| Formula | Symmetry | System | Method | Volume per atom [Å³ per atom] | experiment |
|---|---|---|---|---|---|
| wurtzite ZnO | P63mc | +0.75% uniaxial strain along [0001] | MACE-MPA-0 (machine-learned potential) | 12 | unstrained ZnO (P63mc): volume = 11.80 Å³/atom (diffraction) |